When the (100) facet of Mn3Fe (I4/mmm) (slab thickness = 8.7 Å) is calculated with PBEsol (remark: doubtful: the cells may differ in a second way, such as a distortion that only some of them made, so their differences needn't come from the stated change), the vacuum work function is 4.75 eV. When the (100) facet of ScHfSn (P4/nmm) (slab thickness = 12.5 Å) is calculated with HSE06, the N(E) within ~0.2 eV of EF is 0.663 states/eV per atom. We ran optB88-vdW on the (001) surface of BaCrO4 (Cmcm) (4.0 Å film) and found that its IP is 6.53 eV. We ran r²SCAN on a neutral Cu vacancy (8-fold site) in MnCu3Al4 (P4/mmm) (32-atom cell, from the pure elements) and found that its formation enthalpy is 0.14 eV. When the (101) facet of scheelite-type CaMoO4 (I4_1/a) (slab thickness = 9.5 Å) is calculated with PBEsol, the γ_surf is 0.59 J/m^2. We ran HSE06 on a neutral Sn self-interstitial (Sn_{i}) in Sr5Pd2Sn (Fmmm) (32-atom supercell) (remark: doubtful: a label or description may not fit the structure that was computed) and found that its N(E) within ~0.4 eV of EF is 0.441 states/eV per atom. We ran r²SCAN on Cu2CrGaO4 (C2/m) and found that its maximum local spin moment is 2.557 Bohr magnetons. When a P dopant on a Ti site (PTi) in macedonite (PbTiO3) (sublattice concentration 1/8) is calculated with HSE06 (remark: doubtful: it includes the strain energy of another functional's geometry), the substitution energy E_sub is 5.80 eV. We ran PET-OMat-S (machine-learned potential) on Pt2PdSn6 (P-3m1) (remark: without LO-TO splitting) and found that its highest optical phonon frequency at Γ is 139 1/cm. When Ti2RhC (R-3m) is calculated with SevenNet-0 (machine-learned potential), the lowest optical phonon frequency at Γ (imaginary shown as negative) is 96.65 1/cm. We ran r²SCAN on Sr3Bi2 (R-3c) and found that its calculated largest eigenvalue gap in the neighborhood of the Fermi level is 0.971 eV and its calculated occupied-unoccupied gap is 0.971 eV. When MgNi5 (Cmmm) is calculated with r²SCAN, the net magnetization is 0.45 μB per atom. We ran LDA on HfNb2Al4 (I4/mmm) and found that its N(E) within ~0.4 eV of EF is 0.441 states/eV per atom. We ran HSE06 on a (11-20) film of GaAl3P3As (about 10 Å thick (on the ordered crystal's own axes), with Sb for the outermost As) and found that its calculated minimum direct band gap is 2.353 eV. We ran HSE06 on a neutral Se-on-In antisite defect (SeIn) (site 1 of 3) in a sheet of ordered In0.875Ga0.125Se (32-atom supercell) and found that its calculated occupied-unoccupied gap is 1.215 eV, its total spin magnetic moment of the cell is 1 Bohr magnetons and its maximum local spin moment is 0.392 Bohr magnetons. We ran HISS on the (101) surface of Cr2CoB2 (P4/mbm) (9.1 Å film) and found that its N(E) within ~0.2 eV of EF is 0.117 states/eV per atom, its spin polarization ratio near the Fermi energy is -10.56 % and its maximum local spin moment is 3.492 Bohr magnetons. We ran PBEsol on Cs3RbGd4Se8 (R-3m) and found that its hole effective mass (harmonic mean over directions) is 0.388 m0, its Hill shear modulus is 21.87 GPa, its isotropic Young's modulus in the Voigt–Reuss–Hill (VRH) scheme is 54.89 GPa, its elastic stiffness constant C11 is 66.95 GPa, its elastic stiffness constant C12 is 18.96 GPa and its elastic stiffness constant C13 is 23.31 GPa. When a neutral Ga vacancy defect (VGa) (next to 6 Ga, 4 Pt and 4 Ru) in Ru2PtGa3 (P4/mmm) (24-atom supercell) is calculated with PBEsol+DMFT, the largest lasting magnetic moment of any d shell in the paramagnetic regime is 0.197 Bohr magnetons and the highest instantaneous on-site magnetic moment of the d electrons is 1.474 Bohr magnetons. We ran HSE03 on the (101) facet of rutile VO2 (slab thickness = 4.8 Å) (remark: doubtful) and found that its IP is 6.12 eV. When a Ge dopant on a Ga site (GeGa) (site 3 of 3) in Ga5Al2As7 (Imm2) (sublattice concentration 1/10) is calculated with r²SCAN (remark: doubtful), the substitution energy E_sub is 1.67 eV. When a neutral Si-on-Sn antisite (next to 1 Ge, 2 Si and 1 Sn) in Sn2Ge5Si (Cm) (32-atom cell) is calculated with HISS, the N(E) within ~0.4 eV of EF is 0.022 states/eV per atom. We ran TM on BiSbSeTe2 (P2/m) (remark: doubtful: it includes the strain energy of another functional's geometry) and found that its mixing energy relative to Sb2SeTe2 and Bi2SeTe2 in the R-3m structure is 2.758 meV atom⁻¹. We ran HSE06 on Cu2HgSiSeSTe2 (Cm) and found that its atomic volume is 24.8 Å³ per atom. We ran r²SCAN on La2Pt2Pd4B (I4/mmm) and found that its length of lattice vector a is 6.077 Å and its unit-cell parameter c is 8.549 Å. We ran HSE06 on a Sb dopant on a Te site (SbTe) in ordered ZnSe0.75Te0.25 (Amm2) (sublattice concentration 1/4) (remark: doubtful) and found that its substitution energy E_sub is 1.99 eV. We ran PBEsol+DMFT on Mg3YScCo2 (C2/m) and found that its largest lasting magnetic moment of any d shell in the paramagnetic regime is 0.266 Bohr magnetons, its highest instantaneous on-site magnetic moment of the d electrons is 1.427 Bohr magnetons and its mass enhancement m*/m is 1.323. When D019 MoCo3 is calculated with r²SCAN (remark: doubtful: it includes the strain energy of another functional's geometry), the formation energy is 0.11 eV per atom. Experiment gives MoCo3 (P63/mmc) a formation enthalpy of -0.05493 eV/atom (298 K, solid-electrolyte emf data). When a Pt dopant on a Li site (PtLi) in Li2MnBr4 (Cmmm) (sublattice concentration 1/8) is calculated with PBEsol, the substitution energy E_sub is 5.03 eV. When Na substituting for Ta in ZnTa2O6 (P42/mnm) (1 in 8) is calculated with PBEsol, the total spin magnetic moment of the cell is 3.943 Bohr magnetons and the maximum local spin moment is 0.796 Bohr magnetons. We ran PBEsol on P substituting for O (next to 1 Nb and 2 Sc) in wolframite-type ScNbO4 (P2/c) (1 in 16) and found that its total spin magnetic moment of the cell is 1 Bohr magnetons and its maximum local spin moment is 0.321 Bohr magnetons. We ran PBEsol on Fe5Co4Ni (P4/m) and found that its calculated VBM–CBM gap is 0.00 eV. We ran MACE-MPA-0 (machine-learned potential) on the (11-20) facet of BeHgS2 (R3m) (slab thickness = 5.6 Å) and found that its γ_surf is 0.14 J/m^2.